Simulation summary

Ca2TiSnO6 [P4/mmm] was studied in MACE-MPA-0 (machine-learned potential), where its lowest zone-centre optic mode frequency (negative when imaginary) equals -156.9 cm⁻¹. Measurements on unstrained GaAs (F-43m) find a volume of 22.59 Å³/atom (diffraction). gallium arsenide (GaAs) (-0.75% biaxial strain in the (110) plane) was studied in PBEsol+D3(BJ), where its cell volume per atom equals 22 A^3/atom. RuPdSi4 [R-3m] (+1% biaxial strain in the (0001) plane, other dimensions held) was studied in DFT-PBE, where its electronic DOS in a window of about ±0.4 eV centered on the Fermi energy equals 0.363 states/eV per atom, its strain energy per atom equals 2.801 meV per atom and its ⟨σ_∥⟩ (tension positive) equals 2.888 GPa. Heusler Co2VSi (on the lattice of Co2FeSi) was studied in DFT-PBEsol, where its total magnetic moment per atom equals 0.7 μB/atom. Within GW (G₀W₀@PBE), ordered AlP0.8As0.2 [I-4] (-3% biaxial strain in the (001) plane) is found to have a calculated band-gap energy of 2.0 eV. ordered SnSe0.5Te0.5 [R-3m] was studied in PET-OMAD-S (machine-learned potential), where its cell volume per atom equals 29 A^3/atom. ordered TiSi0.5Ge0.5 [P2/m] (+1.5% biaxial strain in the (001) plane) was studied in DFT-PBE, where its calculated band-gap energy equals 0.0 eV. Within DFT-PBE, HfNbCN [P3m1] is found to have a density of 10.69 g cm⁻³, an average nearest-neighbor distance of 2.241 Å, a unit-cell parameter a of 3.130 Å, a lattice constant c of 5.444 Å and an average Nb-site bond length (6 nearest neighbors) of 2.240 Å.